Calculated properties

* AuNiIn (F-43m, no. 216): rSCAN volume 19 Å³ per atom
* A15 Nb3Si (Pm-3n, no. 223), biaxial ε_∥ = +3%, (001) plane: DFT-PBEsol volume 17 Å³ per atom [measured: unstrained Nb3Si (Pm-3m): volume 18.79 Å³/atom (diffraction)]
* Rh2O3(II)-type gallia: PET-MAD-S 1.6 (machine-learned potential) volume 9 Å³ per atom [measured: Ga2O3 (C2/m): volume 10.44 Å³/atom (273 K, diffraction)]
* NiAgCu3 (R3m, no. 160): DFT-PBEsol volume 12 Å³ per atom